According to DFT-PBE, CoFePt6 (I4/mmm, no. 139) has a magnetic moment of 0.00 Bohr magnetons per atom. At the DFT (r2SCAN) level, Cu2MnAlO5 (P63/mmc, no. 194) shows a magnetic moment of 0.59 Bohr magnetons per atom. According to LDA (VWN), CeAu4Si2 (Cmmm) has a magnetic moment of 0.10 Bohr magnetons per atom. According to SCAN, Ag2CoAl (P3m1) (at 2.5 GPa) has a magnetic moment of 0.33 Bohr magnetons per atom. According to DFT-PBE, Cr3NiB2C (Cmcm) has a magnetic moment of 0.00 Bohr magnetons per atom. According to DFT-PBEsol, an atomically thin sheet of Cu2MnBr6 has a magnetic moment of 0.33 Bohr magnetons per atom. According to vdW-DF-cx, CrSBr (Pmmn) (at 6 GPa) has a magnetic moment of 1.00 Bohr magnetons per atom. As measured, CrSBr (orthorhombic layered van der Waals, Pmmn) at ambient pressure has a saturation moment per atom of 0.9167 μB (single crystal, in a saturating field, magnetization). According to DFT-PBEsol, Mg3FeSi2O8 (Pmc21, no. 26) (+1.5% uniaxial strain along [010]) has a magnetic moment of 0.29 Bohr magnetons per atom. According to DFT-PBE, MgCoTi2O6 (R3) (+3.6% uniaxial strain along [1-100]) has a magnetic moment of 0.30 Bohr magnetons per atom. At the SCAN level, O3-LiCrO2 (remark: not the ground state) shows a magnetic moment of 0.75 Bohr magnetons per atom. According to DFT-PBE, CoZn2O3 (Cm) has a magnetic moment of 0.00 Bohr magnetons per atom. According to DFT (r2SCAN), SrMnO3 (P63/mmc) (spins ferromagnetic) has a magnetic moment of 0.60 Bohr magnetons per atom. According to DFT (r2SCAN), nickeline (NiAs) (on the lattice of MnAs) has a magnetic moment of 0.00 Bohr magnetons per atom. According to WC, PdCo3 (R-3m, no. 166) (-1.5% biaxial strain in the (0001) plane) has a magnetic moment of 1.34 Bohr magnetons per atom. According to PBE+U, Sr4LaV5O15 (C2/m, no. 12) has a magnetic moment of 0.16 Bohr magnetons per atom. At the LAK level, Y2FeAlO6 (Fm-3m, no. 225) (at 10 GPa) shows a magnetic moment of 0.10 Bohr magnetons per atom. According to DFT-PBEsol, MnPdOSe (Pm, no. 6) (on the lattice of CrPdOSe) has a magnetic moment of 0.00 Bohr magnetons per atom. At the PBE+U level, Eu2Mn12P7 (P-6, no. 174) shows a magnetic moment of 0.20 Bohr magnetons per atom. At the DFT (r2SCAN) level, Bi2RuFeO6 (R3, no. 146) shows a magnetic moment of 0.41 Bohr magnetons per atom. At the DFT-PBEsol level, Li3SbNi2O6 (C2/m) (C2/m order with 56% unlike pairs) shows a magnetic moment of 0.33 Bohr magnetons per atom. According to DFT-PBE, CaMn3Si7 (R-3c) has a magnetic moment of 0.57 Bohr magnetons per atom. According to DFT-PBEsol, CrZr4NbN6 (P-3m1, no. 164) (on the lattice of CrTi4NbN6) has a magnetic moment of 0.14 Bohr magnetons per atom. At the r²SCAN+rVV10 level, CaMn2Pb2 (I4/mmm, no. 139) (spins alternating (100) planes) shows a magnetic moment of 0.00 Bohr magnetons per atom. According to DFT (LDA), WNb2VO8 (Pm, no. 6) has a magnetic moment of 0.14 Bohr magnetons per atom. According to DFT-PBEsol, VAsBr (Cmmm, no. 65) (at 4 GPa) has a magnetic moment of 0.00 Bohr magnetons per atom. At the optB88-vdW level, MoVS4 (P-6m2) (on the lattice of MoVSe4) shows a magnetic moment of 0.14 Bohr magnetons per atom. At the DFT-PBE level, HfMn6Sn6 (P6/mmm) (+1.5% uniaxial strain along [0001]) shows a magnetic moment of 0.99 Bohr magnetons per atom. According to DFT-PBE, RuCo (C2/m, no. 12) (+2.25% uniaxial strain along [010]) has a magnetic moment of 0.53 Bohr magnetons per atom. At the DFT-PBEsol level, an atomically thin sheet of CrGaBr6 shows a magnetic moment of 0.38 Bohr magnetons per atom. According to DFT-PBEsol, FeCoNi (P3m1, no. 156) (+3% uniaxial strain along [0001]) has a magnetic moment of 1.56 Bohr magnetons per atom. In experiments on unstrained Fe0.3333Co0.3333Ni0.3333 (alloy, Fm-3m), the saturation moment per atom is 1.7 μB (5 K, SQUID magnetometry). According to DFT (LDA), CaCu5-type LaNi5 (P6/mmm, no. 191) (-1% biaxial strain in the (0001) plane) has a magnetic moment of 0.21 Bohr magnetons per atom. At the DFT (r2SCAN) level, RuCo3Si4 (R3, no. 146) shows a magnetic moment of 0.18 Bohr magnetons per atom.